Formula & Space group & System & Method & Calculated bandgap energy [eV] & observed \\
\hline
S4Sc2Sn & Pnma & - & G0W0 with spin-orbit coupling & 1.96 & - \\
MnFePd2 & Cmmm & - & r2SCAN & 0.00 & - \\
Mg2NNbO5Ti & P1 & - & HSE06 & 4.12 & - \\
AlBBeO4 & Pnma & - & DD-RSH-CAM & 10.21 & - \\
Cs3OsO6 & P63/mmc & - & HSE06 & 2.47 & - \\
HgMn3Te4 & P-4m2 & - & HSE06 & 2.18 & - \\
HfPZn & P4/nmm & - & r2SCAN+rVV10 & 0.00 & - \\
FeF3 & C2 & - & r2SCAN+U & 1.74 & - \\
Pd8Sn3Ti3Zn2 & Pm-3m & - & r2SCAN & 0.00 & - \\
orthorhombic lanthanum titanium trioxide & - & - & HSE06 & 1.91 & band gap = 0.2 eV (orthorhombic perovskite, Pbnm) \\
CuLiO2Sr & C2/c & non-spin-polarized & r2SCAN & 2.25 & - \\
rock-salt magnesium sulphide & Fm-3m & - & DD-RSH-CAM & 4.45 & - \\
BiCuO6V & P1 & - & r2SCAN+rVV10 & 0.00 & - \\
Ca2TiGeO6 & P21/c & - & HSE06 & 4.82 & - \\
CoN3Nb2 & P6_3/mcm & - & r2SCAN & 0.00 & - \\
SiTe3 & P41 & - & r2SCAN+rVV10 & 1.33 & - \\
Br6PoRu & R-3m & - & r2SCAN+rVV10 & 1.40 & - \\
Ir2SiO7 & P1 & - & r2SCAN+rVV10 & 0.00 & - \\
Rh2O3 (rhodium sesquioxide) & R-3c & non-spin-polarized & r2SCAN+U & 0.98 & Rh2O3 (I, R-3c): band gap = 1.4 eV \\
SrO (strontia) & P6_3/mmc & - & HSE06 & 4.53 & SrO (Fm-3m): band gap = 5.7 eV \\
ilmenite-type TiSnO3 & R-3 & - & DD-r2SCANH with spin-orbit coupling & 2.67 & band gap = 1.82 eV (powder, diffuse reflectance) \\
Be4C3Si & I-4m2 & - & r2SCAN & 1.26 & - \\
PtSr3Te4 & Pmn2_1 & - & r2SCAN & 0.00 & - \\
Al2O5Ru & Cmcm & - & r2SCAN & 0.33 & - \\
VPO5 (vanadium oxyphosphate) & P6_3/m & - & TASK & 1.73 & - \\
Ba3MoOSe4 & P4/mmm & - & r2SCAN & 0.00 & - \\
CmSI & Pmmn & - & r2SCAN+rVV10 & 2.60 & - \\
Fe3Li5O15Ti2Zr2 & C2/c & - & r2SCAN & 1.39 & - \\
Pd7Pt6Cu19 & R-3m & - & r2SCAN & 0.00 & - \\
Al3Co2Pd3Zn & I4mm & - & r2SCAN & 0.00 & - \\
Ba3Bi4Sn3 & I-43d & - & r2SCAN & 0.00 & - \\
Ag2CuF4O3S & P1 & - & HSE06 & 3.71 & - \\